Calculated properties

Formula & Space group & Case & Theory & Remark & Result & experiment \\
\hline
Ba4O2TeSe & #38 & - & r²SCAN & - & V/N 32.0 Å3/atom & - \\
Chevrel-phase Mo6NpSe8 & - & - & HSE06 & - & highest spin moment of any atom 3.321 μB & - \\
Fr2KGaCl6 & Fm-3m & - & GGA-PBEsol & - & wavenumber of the lowest-lying optical phonon at the Brillouin zone centre (negative if imaginary) 28.51 cm^-1; one-third of the trace of the high-frequency dielectric tensor 2.967; power reflection coefficient at 589 nm 9.169 %; index of refraction at 589 nm 1.869; Im(ñ) at 589 nm 0.000; index of refraction at 193 nm 2.744 & - \\
C54 Al2Ru & - & +3.6% [010] uniaxial strain, lateral dimensions fixed & sX-LDA & - & calculated energy gap 0.19 eV & unstrained Al2Ru (Fddd): band gap 0.3 eV (polycrystal, 95% dense, Arrhenius fit of resistivity above 500 K) \\
ordered ZnS0.5Te0.5 & #122 & - & r2SCAN+rVV10 & - & calculated Eg (direct) 2.034 eV & - \\
Zr6FeCd5 & Immm & at 4 GPa & r²SCAN & - & V/N 19.9 Å3/atom & - \\
MoNbS4 & Pmma & - & HISS & doubtful: it includes the strain energy of another functional's geometry & energy relative to the ordered Pmmn structure 0.868 meV per atom & - \\
Zn3Hg5S8 & Pm & - & Stillinger-Weber (force field) & - & incompressibility 73 GPa & - \\
IrPd2CoGe8 & #5 & 3 GPa & LDA & - & V/N 15.5 Å3/atom & - \\
Cu2CeMg & #194 & - & r²SCAN & doubtful: the average over energy may be far from the value at the Fermi level itself, and can even change the other way & mean density of states in a window of roughly ±0.2 eV centred on EF 1.567 states/eV per atom & - \\
C3H9ClSi & #11 & +1% biaxial strain parallel to (100) & HSE06+D3 & doubtful & mh* (harmonic average over directions) 2.252 m_0 & - \\
Sn3GaMg4Ba2 & #115 & - & r2SCAN+rVV10 & doubtful: it includes the strain energy of another functional's geometry & ΔEf -0.53 eV atom⁻¹ & - \\
AlIn4AsSb4 & #160 & - & PET-OMAD-S (machine-learned potential) & - & VRH shear modulus G 22.30 GPa; aggregate Young's modulus Y (VRH) 57.53 GPa; c11 79.12 GPa; c12 29.21 GPa; c13 27.51 GPa; c33 84.36 GPa & - \\
Mn7Ge & #225 & - & GGA-PBEsol & doubtful & net magnetic moment μ 0.85 μ_B/atom & - \\
AgPd2Ge & #123 & in the unit cell of Pd2AgSn & GGA-PBEsol & - & mean density of states in a window of roughly ±0.2 eV centred on EF 0.692 states/eV per atom; average vF 4.194 10⁵ m/s & - \\
ordered Ir2Te1.25S1.75 & #1 & +2.4% biaxial strain parallel to (001) & M11-L & - & calculated energy gap 0.78 eV & - \\